{"compound": "Ca6HfSe5S3", "space_group": "Fmm2", "method": "r2SCAN+D3(BJ)", "calculated band-gap energy [eV]": 2.33}
{"compound": "Y2AsTe", "space_group": "R3m", "system": "at the lattice parameters of Sc2AsTe", "method": "SCAN+rVV10", "DOS within ~0.2 eV of EF [states/eV per atom]": 0.441, "mean magnitude of the group velocity on the Fermi surface [10⁵ m/s]": 4.391}
{"compound": "Mg2Cd4SeS3Te2", "space_group": "P1", "method": "DFT (r2SCAN)", "cell volume per atom [Å^3/atom]": 28.2}
{"compound": "CaZr2Ni2", "space_group": "I4/mmm", "method": "DFT (PBEsol)", "DOS within ~0.2 eV of EF [states/eV per atom]": 0.568, "polycrystalline shear modulus in the Voigt-Reuss-Hill approximation [GPa]": 36.17, "Hill Young's modulus EH [GPa]": 96.02, "elastic modulus C11 [GPa]": 160.7, "elastic modulus C12 [GPa]": 60.61, "elastic modulus C13 [GPa]": 75.27}
{"compound": "YAlPAs", "space_group": "P3m1", "method": "WC", "conduction-band effective mass [m₀]": 0.15}
{"compound": "TiZrCrMo3", "space_group": "R3m", "method": "hybrid DFT (HSE06)", "polycrystalline shear modulus in the Voigt-Reuss-Hill approximation [GPa]": 67.99, "Hill Young's modulus EH [GPa]": 184.0, "elastic modulus C11 [GPa]": 315.6, "elastic modulus C12 [GPa]": 162.0, "elastic modulus C13 [GPa]": 159.6, "elastic modulus C33 [GPa]": 289.7}
{"compound": "AgCu2Ga", "space_group": "P-6m2", "method": "DFT (r2SCAN)", "formation energy [eV/atom]": 0.04}
{"compound": "ilmenite-type MgGeO3", "space_group": "R-3", "method": "HSE06+BSE", "BSE refractive index at 589 nm": 1.908, "experiment": "MgGeO3 (phase not stated): refractive index = 1.759 (at 589 nm, greatest principal value)"}
{"compound": "AgIr7", "space_group": "P4/mmm", "system": "-1.5% (110) biaxial strain, out-of-plane dimension fixed", "method": "rSCAN", "DOS within ~0.2 eV of EF [states/eV per atom]": 0.823}
{"compound": "ScZr3C", "space_group": "Pm-3m", "method": "DFT (PBEsol)", "formation energy [eV/atom]": -0.30}
{"compound": "tellurobismuthite (Bi2Te3)", "system": "+3% strain applied along the [11-20] axis", "method": "r2SCAN+D3(BJ)", "cell volume per atom [Å^3/atom]": 35.3, "experiment": "unstrained Bi2Te3 (R-3m): volume = 33.95 Å³/atom (diffraction)"}
{"compound": "RbAgC2", "space_group": "P4/mmm", "method": "SevenNet-l3i5 (machine-learned potential)", "cell volume per atom [Å^3/atom]": 28.0}
{"compound": "HfZrSi4C6", "space_group": "Cm", "method": "DFT (r2SCAN)", "minimum optical phonon frequency ω_min at the Γ point (imaginary modes negative) [cm^-1]": 111.8}
{"compound": "Be3MgSeTe3", "space_group": "R3m", "method": "DFT (PBEsol)", "cell volume per atom [Å^3/atom]": 23.1}
{"compound": "Ta4Mo", "space_group": "R-3m", "method": "EAM (force field)", "cell volume per atom [Å^3/atom]": 17.5}
{"compound": "Sn3Te", "space_group": "P4/mmm", "method": "DFT (PBEsol)", "electrical resistivity at 300 K [uOhm cm]": 17.6}
{"compound": "TaTiCN", "space_group": "P-6m2", "method": "SevenNet-0 (machine-learned potential)", "minimum optical phonon frequency ω_min at the Γ point (imaginary modes negative) [cm^-1]": 54.17}
{"compound": "ScInN2", "space_group": "P3m1", "system": "external pressure of 8 GPa", "method": "DD-RSH-CAM", "calculated band-gap energy [eV]": 2.80}
{"compound": "B2NP", "space_group": "Pmc2_1", "method": "GAM", "remark": "doubtful", "static εr": 9.7}
{"compound": "Sr2GeI6", "space_group": "R-3m", "method": "PET-OMAD-S+D3(BJ) (machine-learned potential)", "cell volume per atom [Å^3/atom]": 37.5}
{"compound": "CdBe3S3Se", "space_group": "Pmm2", "system": "-3% strain applied along the [100] axis", "method": "hybrid DFT (HSE06)", "calculated Eg (direct) [eV]": 3.562, "elastic strain energy [meV per atom]": 6.516, "uniaxial stress σ (positive in tension) [GPa]": -4.083}
{"compound": "Mg2HgZn2Te5", "space_group": "R3m", "system": "+4.5% shear strain between [0001] and [11-20]", "method": "DFT-LDA", "calculated band-gap energy [eV]": 0.71}
{"compound": "W2MoC2Si", "space_group": "Amm2", "method": "PBEsol+DMFT", "maximum long-time d-shell magnetic moment in the paramagnetic phase [μ_B]": 0.195, "largest instantaneous d-shell moment m_inst [μ_B]": 1.751, "m*/m_band": 1.107}
{"compound": "YCuIn", "space_group": "P6_3/mmc", "system": "at the lattice parameters of ScCuIn", "method": "hybrid DFT (HSE06)", "calculated band-gap energy [eV]": 0.00}